| Crystal | Symmetry | Case | Functional | Remark | Result | experiment |
|---|---|---|---|---|---|---|
| orthorhombic Al6Cu5 | Immm | in the unit cell of Pt5Al6 | BEEF-vdW | - | calculated Eg 0.00 eV | - |
| trigonal ordered Cd0.5Hg0.5S0.25Se0.75 | P3m1 | - | r2SCAN | without LO-TO splitting | highest Γ-point phonon frequency 254 cm⁻¹ | - |
| monoclinic V2Ca3O8 | C2 | in the unit cell of Sr3V2O8 | PBEsol | - | average electron effective mass 2.44 m_0 | - |
| orthorhombic Ir2Au3PtFe2 | Pmmm | - | PBEsol | - | lattice constant a 3.930 angstrom; b lattice parameter 3.931 angstrom; unit cell dimension c 7.676 angstrom; ρ_calc 17.95 g/cm3; mean NN distance 2.727 angstrom; minimum distance from Au to its nearest neighbors 2.732 angstrom | - |
| cubic SnCuAu2 | Fm-3m | - | SevenNet-0 (machine-learned potential) | - | elastic constant C11 73.74 GPa; elastic constant C12 99.49 GPa; elastic constant C44 -21.90 GPa | - |
| tetragonal ordered LaNiSn0.5Si0.5As | P4mm | - | PBEsol | - | average volume per atom 20.8 Å^3/atom | - |
| FeAl | R-3m | - | MEAM (force field) | not the ground state | energy relative to the Pnma phase 84.09 meV per atom | - |
| tetragonal In5RhLu | P4/mmm | - | MS1 | - | mean density of states in a window of roughly ±0.2 eV centred on EF 0.300 states/eV per atom | - |
| tetragonal PdPtSi2 | P4/mmm | - | HSE12 | - | mean density of states in a window of roughly ±0.2 eV centred on EF 0.253 states/eV per atom; average vF 11.59 10⁵ m/s | - |
| tetragonal Pd2Pt5Nb | I4/mmm | in the unit cell of NbPt5Cu2 | r2SCAN | - | mean density of states in a window of roughly ±0.2 eV centred on EF 0.785 states/eV per atom | - |
| tetragonal ordered FrNa0.5Li0.5S | P-4m2 | - | PBEsol | - | lowest Γ-point phonon frequency excluding acoustic modes (imaginary reported as negative) 43.29 cm⁻¹; average high-frequency dielectric constant 4.497; isotropically averaged refractive index n(λ → ∞) 2.121; birefringence (ne − no) -0.030 | - |
| monoclinic ordered Sn0.5Ge0.4Si0.1 | Cm | - | SevenNet-0 (machine-learned potential) | - | ΔEf 0.06 eV per atom | - |
| HgAs2 | Pna21 | - | HSE06 | doubtful: two programs disagree under PBEsol | hole effective mass (harmonic mean over directions) 0.331 m_0 | - |
| rhombohedral In5NP2As2 | R3m | - | PET-OMAD-S (machine-learned potential) | - | ΔEf -0.04 eV per atom | - |
| C2H8ZnN2O4Te2 | P21/c | at 8 GPa | r2SCAN+rVV10 | - | average volume per atom 10.5 Å^3/atom | - |
| α-MnSO4 | - | (001) in-plane biaxial strain of -3.6% | optB86b-vdW | - | net magnetization 0.83 μB/atom | - |
| tetragonal ZnRh5Co4 | P4/mmm | - | MACE-MPA-0 (machine-learned potential) | - | average volume per atom 13.1 Å^3/atom | - |
| tetragonal RuMoNb6 | I4/mmm | applied [110]–[001] shear of +3.6% | M11-L | - | calculated Eg 0.00 eV | - |
| TiW2Mn | P4/nmm | +2.4% biaxial strain in the (001) plane, other dimensions held | r2SCAN | - | power reflection coefficient at 589 nm 56.78 %; index of refraction n for 589 nm light 4.133; 589 nm extinction coefficient 3.450; index of refraction n for 193 nm light 1.086; 193 nm extinction coefficient 2.980 | - |
| monoclinic IrMnO4 | P2/m | - | HSE06 | doubtful | largest local spin magnetic moment μ_spin 3.175 Bohr magnetons | - |
| monoclinic CoU2S5 | C2/c | (001) in-plane biaxial strain of +3% | HSE06 | doubtful | calculated Eg 1.13 eV | - |
| monoclinic Sn2Ba4Sb5 | P2/m | - | HSE06 | doubtful: it includes the strain energy of another functional's geometry | ΔEf -0.79 eV per atom | - |
| tetragonal In2BaO4 | I4/mmm | - | PBEsol+D3(BJ) | - | calculated Eg 0.80 eV | In2BaO4 (monoclinic, P21/c): band gap 2.8 eV (powder, diffuse reflectance) |
| BaFeSO6 | P312 | - | HSE06 | - | ΔEf -1.60 eV per atom | - |
| InGaPAs | Pmm2 | -1.6% biaxial strain in the (001) plane | PET-OMAD-S (machine-learned potential) | - | total energy per atom referenced to zero strain 3.504 meV per atom; half-trace of the in-plane stress tensor (compression negative) -1.490 GPa | - |
| monoclinic RuTa2 | C2/m | uniaxially strained by +2.4% along [100], zero transverse strain | r2SCAN | - | mean NN distance 2.691 angstrom; minimum distance from Ru to its nearest neighbors 2.680 angstrom; longest Ru–neighbour distance in the first coordination sphere 3.365 angstrom | - |
| cubic Al2Sc6O | Fm-3m | - | PBEsol | - | νH 0.241; aggregate compressional wave velocity VP 6.786 km/s; transverse elastic wave velocity in the polycrystal 3.963 km/s; Debye temperature ΘD from the average sound velocity 493.7 K | - |
| tetragonal IrNb | P4/mmm | ε_[001] = +1%, uniaxial | PBEsol | - | mean density of states in a window of roughly ±0.2 eV centred on EF 0.843 states/eV per atom; average vF 6.150 10⁵ m/s; stress along the uniaxial loading direction (positive for tension) 3.001 GPa | - |
| tetragonal ordered In0.8Ga0.2P | I-4 | - | AM05 | - | hole effective mass (harmonic mean over directions) 0.139 m_0 | - |
| monoclinic ordered Al0.25In0.125Ga0.625As0.875Sb0.125 | Pm | ε_[001] = -1%, uniaxial | r2SCAN | - | lattice constant a 7.099 angstrom; b lattice parameter 4.093 angstrom; unit cell dimension c 13.48 angstrom; ρ_calc 5.011 g/cm3; mean NN distance 2.471 angstrom; minimum distance from Ga to its nearest neighbors 2.424 angstrom | - |
| tetragonal WLiNaO4 | I-4 | - | PET-OMat-S (machine-learned potential) | - | elastic constant C44 14.29 GPa; νH 0.347; aggregate compressional wave velocity VP 3.238 km/s; transverse elastic wave velocity in the polycrystal 1.568 km/s; Debye temperature ΘD from the average sound velocity 204.0 K | - |
| hexagonal ordered Zr0.125Ti0.875S | P-6m2 | - | r2SCAN | - | ΔEf -1.67 eV per atom | - |